Benchmark for C6H7N3O (C2/c)

Volume
- calculated, r2SCAN+rVV10: 8.64 Å³/atom
- lab: 9.54 Å³/atom (293 K, diffraction)
- lab: 9.77 Å³/atom (292 K, diffraction)